TiPd2Cd (P4/mmm) | PET-OMAD-S (machine-learned potential) (remark: without LO-TO splitting) | highest optical phonon frequency at Γ 229 cm-1
NaInSeTe (I212121) | GGA-PBEsol (remark: without LO-TO splitting) | highest optical phonon frequency at Γ 206 cm-1
LiAgGa2Se4 (I-42m) | BEEF-vdW (remark: doubtful: the result may have an error that comes from the set-up or the analysis; without LO-TO splitting) | highest optical phonon frequency at Γ 333 cm-1
In4NSb3 (Amm2) | PET-MAD-S 1.6 (machine-learned potential) (remark: without LO-TO splitting) | highest optical phonon frequency at Γ 442 cm-1
Ge4C (R3m), +3% biaxial (0001) strain at constant perpendicular cell length | r²SCAN (remark: without LO-TO splitting) | highest optical phonon frequency at Γ 620 cm-1
PdIn (Pm-3m), uniaxial [110] strain of +1.6% | GGA-PBEsol (remark: without LO-TO splitting) | highest optical phonon frequency at Γ 152 cm-1
rock salt CaO (Fm-3m), uniaxial [110] strain of -1.5% | PET-OMat-S+D3(BJ) (machine-learned potential) (remark: without LO-TO splitting) | highest optical phonon frequency at Γ 288 cm-1; vs experimental value: unstrained CaO (Fm-3m): highest zone-centre phonon 311 cm⁻¹
Ba2SiO4 (Fddd), same cell size and shape as Sr2SiO4 | r²SCAN (remark: without LO-TO splitting) | highest optical phonon frequency at Γ 980 cm-1; vs experimental value: unstrained Ba2SiO4 (Pnma): highest zone-centre phonon 910 cm⁻¹ (powder, Raman)